With PET-OMat-S (machine-learned potential), we obtain for Mo$_{2}$SeTe$_{3}$ in P3m1, trigonal (remark: doubtful: it includes the strain energy of another functional's geometry) a ΔE$_{f}$ of -0.35 eV atom⁻¹.

With DFT-PBEsol, we obtain for ScInN2 in P4/mmm (remark: doubtful) a low-frequency dielectric constant of 60.9.

With DFT-PBE, we obtain for TaWC2 in Imma an energy per atom referenced to the R$\bar{3}$m atomic arrangement of 7.403 meV per atom.

Calculations on Mo$_{2}$SSe$_{3}$ in P3m1, trigonal (shear strain of +3% between the [1$\bar{1}$00] and [11$\bar{2}$0] directions) with GW (G₀W₀@PBE) yield a calculated energy gap of 1.04 eV.

With HSE06@PBE, we obtain for a 2D sheet of GaTe a calculated energy gap of 2.13 eV.

Calculations on Sn₂CaBaO₆ in P4/mmm with HSE06@PBE yield a calculated smallest direct gap of 3.780 eV.

Calculations on Ti$_{4}$MgO$_{8}$ in R$\bar{3}$m, rhombohedral with DFT-PBEsol yield a lattice constant a of 5.956 Å, a lattice constant c of 14.07 Å, a density of 3.961 g/cc and a ⟨d$_{NN}$⟩ of 1.995 Å.

Calculations on Al3P2As in P3m1 (+2.4% biaxial strain in the (0001) plane, other dimensions held) with GFN1-xTB (tight binding) yield an E(ε) − E(0) of 11.87 meV per atom and a mean in-plane stress σ$_{∥}$ (positive = tensile) of 3.453 GPa.

Calculations on a sheet of WTiTe4 with DFT-PBE yield a density of states within about 0.2 eV of the Fermi energy of 0.668 states/eV per atom.

With DFT-PBEsol, we obtain for Zn$_{2}$CdS$_{3}$ in P3m1, trigonal ((0001) biaxial strain, ε = +1.6%) a conduction-band effective mass of 0.15 m0.

With PBE0, we obtain for ZnTe a calculated energy gap of 2.92 eV. Experimentally, it has a band gap of 2.26 eV.

Calculations on W3MoO12 in P4 with HSE06@PBE yield a calculated energy gap of 2.05 eV.

With hybrid DFT (HSE06), we obtain for a 2D sheet of C (isotropic in-plane strain of +4.8%) a calculated energy gap of 0.00 eV.

With PBE+D3(BJ), we obtain for 4H-SnS2 in P63mc (+0.8% biaxial strain in the (0001) plane) a lowest ω$_{opt}$(Γ) (< 0 if imaginary) of 29.50 cm⁻¹ and a one-third of the trace of the high-frequency dielectric tensor of 8.035. When unstrained SnS2 (P-3m1) is measured, the electronic permittivity is 7.6 (in the basal plane).

With GLLB-SC, we obtain for AlInCu$_{2}$Se$_{4}$ in P$\bar{3}$m1, trigonal (+2.25% axial strain in the [11$\bar{2}$0] direction) a harmonic mean of the directional hole effective masses of 0.654 m0.

Calculations on Cd$_{3}$S$_{2}$Se in Cm, monoclinic with PW91 yield a conduction-band effective mass of 0.10 m0.

With PET-OMat-S (machine-learned potential), we obtain for Cr$_{3}$Al$_{4}$C$_{6}$ in R$\bar{3}$m, rhombohedral a c$_{44}$ of 116.3 GPa.

Calculations on BaSrCoO3 in C2/c with DFT (r2SCAN) yield a largest atomic spin magnetic moment of 2.480 μ_B.

Calculations on wurtzite ZnSe in P63mc (-0.5% uniaxial strain along [0001]) with DFT-PBEsol yield a lattice constant a of 3.979 Å, a lattice constant c of 6.497 Å, a density of 5.380 g/cc, a ⟨d$_{NN}$⟩ of 2.437 Å, a shortest Se–X distance (X in the first shell) of 2.437 Å and a maximum first-shell bond length around selenium of 2.437 Å. When unstrained ZnSe (hexagonal, P63mc) is measured, a = 3.996, c = 6.53 Å. When unstrained ZnSe (wurtzite, P63mc) is measured, the density is 5.26 g/cm³ (300 K).

Calculations on InNiLi$_{2}$ in F$\bar{4}$3m, cubic with MACE-MPA-0 (machine-learned potential) (remark: without LO-TO splitting) yield a highest Γ-point phonon frequency of 386 cm⁻¹.

Calculations on CuO in P4$_{2}$/mmc, tetragonal ((001) biaxial strain, ε = +1.5%) with revPBE yield a cell volume per atom of 11.9 Å³ per atom. In the lab, unstrained CuO (C2/c) shows a volume of 10.13 Å³/atom (diffraction).

With DFT-PBE, we obtain for L10 CuNi a mean Fermi velocity ⟨v$_{F}$⟩ of 2.691 10⁵ m/s.

With DFT-PBEsol, we obtain for W2TeMoO12 in Pmmm (at 1.5 GPa) a maximum first-shell bond length around tellurium of 1.901 Å and a relative volume change of -0.647 %.

With DFT (LDA), we obtain for TiMoCN in P3m1 (-1% uniaxial strain along [1-100]) a density of states within about 0.2 eV of the Fermi energy of 0.373 states/eV per atom.

Calculations on L12 PtNi3 in Pm-3m (on the lattice of PtCu3) with DFT-PBEsol yield a c$_{12}$ of 138.5 GPa, a c$_{44}$ of 112.1 GPa, a largest atomic spin magnetic moment of 0.723 μ_B, a ν$_{VRH}$ of 0.292, a polycrystalline longitudinal sound velocity of 4.815 km/s and a v$_{t}$ (polycrystal) of 2.610 km/s.

With LAK, we obtain for a 2D sheet of W$_{3}$MoSe$_{8}$ (isotropic in-plane strain of +1%) an E$_{vac}$ − E$_{CBM}$ of 3.84 eV.

Calculations on Nb$_{2}$Ta$_{3}$Hf$_{2}$C$_{7}$ in I4mm, tetragonal with MACE-MPA-0 (machine-learned potential) yield a B$_{0}$ of 332 GPa.

Calculations on a 2D sheet of GeSb$_{2}$Te$_{4}$ (+4% uniaxial strain along the shortest lattice vector, other dimensions fixed) with rSCAN (remark: doubtful) yield an E$_{vac}$ − E$_{VBM}$ of 4.87 eV.

Calculations on PtCsRbI$_{6}$ in F$\bar{4}$3m, cubic with DFT-PBEsol yield a ΔE$_{f}$ of -1.02 eV atom⁻¹.

With PET-OMAD-S (machine-learned potential), we obtain for MoHf$_{2}$N$_{3}$ in P$\bar{3}$m1, trigonal ((0001) biaxial strain, ε = +1.2%) a cell volume per atom of 11.1 Å³ per atom.

With DFT (LDA), we obtain for V$_{2}$TiZrSi$_{4}$ in Pmm2, orthorhombic a density of states within about 0.2 eV of the Fermi energy of 0.601 states/eV per atom.

Calculations on Ni$_{3}$Au$_{3}$Fe$_{2}$ in Pmmm, orthorhombic with PET-OMat-S (machine-learned potential) (remark: without LO-TO splitting) yield a highest Γ-point phonon frequency of 215 cm⁻¹.